DFT results

hexagonal Zr$_6$CoSe$_2$ [#189] by PBEsol => volume 18.7 Å³ per atom
cubic TaCoGe [#216] by OFR2 => volume 15.0 Å³ per atom
La2O3 [R-3] by r2SCAN+rVV10 => volume 18.6 Å³ per atom; vs experimental value: La2O3 (Ia-3): volume = 18.62 Å³/atom (diffraction)
orthorhombic VMo$_5$ [#65] by PBEsol => volume 14.9 Å³ per atom
orthorhombic dipotassium ditelluride [#55], under biaxial strain of -1.6% in the (001) plane by r2SCAN+D3(BJ) => volume 33.8 Å³ per atom; vs experimental value: unstrained KTe (P63/mmc): volume = 42.70 Å³/atom (diffraction)
In2Ga2S5Se [C2] by r²SCAN => volume 20.8 Å³ per atom
CoCu₂O₄Sr [P4/mmm, no. 123] by PBEsol => volume 12.9 Å³ per atom
tetragonal Cs$_4$KCuO$_2$Te [#123] by MACE-MPA-0+D3(BJ) (machine-learned potential) => volume 35.4 Å³ per atom
orthorhombic Ti$_2$VMoN$_2$ [#44] by r²SCAN => volume 11.9 Å³ per atom
tetragonal Nb$_3$IrNi$_2$ [#123] by r²SCAN => volume 14.7 Å³ per atom
2H-tungsten(IV) selenide, pressurized to 0.5 GPa by GFN1-xTB (tight binding) => volume 18.7 Å³ per atom; vs experimental value: WSe2 (P63/mmc) at ambient pressure: volume = 20.15 Å³/atom (diffraction)
monoclinic ordered Sc$_{0.5}$Al$_{0.5}$N [#10] by PBEsol => volume 9.8 Å³ per atom
TaVMo2 [Cmmm] by r2SCAN+D3(BJ)-ATM => volume 15.4 Å³ per atom
MgPtIn [F-43m] by LDA => volume 20.1 Å³ per atom
monoclinic BaSr$_3$Zn$_4$In$_4$ [#6] by r²SCAN => volume 27.4 Å³ per atom
orthorhombic potassium aurate(III) [#63] by PBEsol => volume 19.2 Å³ per atom; vs experimental value: KAuO2 (Pmmm): volume = 15.75 Å³/atom (diffraction)